{"compound": "cubic GaP", "method": "GGA-PBEsol", "modulus of rigidity (Hill average) [GPa]": 53.17, "Hill-averaged Young's modulus [GPa]": 131.9, "elastic modulus C11 [GPa]": 134.4, "elastic modulus C12 [GPa]": 60.05, "elastic modulus C44 [GPa]": 67.60, "VRH Poisson's ratio": 0.241, "experiment": "shear modulus = 56.5 GPa, Young's modulus = 142 GPa, C11 = 143.9 GPa (zinc blende), C12 = 62.5 GPa (cubic, single crystal), C44 = 70.33 GPa (single crystal, 300 K), Poisson's ratio = 0.31 (single crystal)"}
{"compound": "tetragonal HfO₂", "space_group": "P4₂/nmc", "method": "HSE06@PBE", "computed minimum direct energy gap [eV]": 6.629, "experiment": "HfO2 (monoclinic, P21/c): smallest direct gap = 5.61 eV (powder, 300 K, diffuse reflectance)"}
{"compound": "Sc3AlN4", "space_group": "R-3m", "system": "(11-20) surface, 4.7 Å film", "method": "GGA-PBE", "E_surf [J/m^2]": 2.8}
{"compound": "tetragonal Li₃SbO₄", "space_group": "I4/mmm", "system": "(100) slab, 10.4 Å film", "method": "PBE+D3(BJ)", "VBM depth below vacuum [eV]": 5.8}
{"compound": "orthorhombic WMo₂Si₆", "space_group": "C222", "system": "(001) slab, 6.6 Å film", "method": "PET-OMAD-S (machine-learned potential)", "E_surf [J/m^2]": 2.0}
{"compound": "marcasite-type CuSe₂", "system": "(100) slab, 15.0 Å film", "method": "r2SCAN+rVV10", "remark": "doubtful: it includes the strain energy of another functional's geometry", "E_surf [J/m^2]": 0.6}
{"compound": "rhombohedral Mg₂TiGeO₆", "space_group": "R3", "method": "SevenNet-l3i5 (machine-learned potential)", "modulus of rigidity (Hill average) [GPa]": 79.64, "Hill-averaged Young's modulus [GPa]": 205.8, "highest zone-center phonon frequency of the computed cell [cm⁻¹]": 676.2, "VRH Poisson's ratio": 0.292, "speed of sound (longitudinal, polycrystalline) [km/s]": 7.975, "transverse elastic wave velocity in the polycrystal [km/s]": 4.323}
{"compound": "tetragonal GeO₂", "system": "(100) slab, 11.1 Å film", "method": "PBEsol+D3(BJ)", "computed minimum direct energy gap [eV]": 1.975, "experiment": "bulk GeO2 (rutile, P42/mnm): band gap = 4.6 eV"}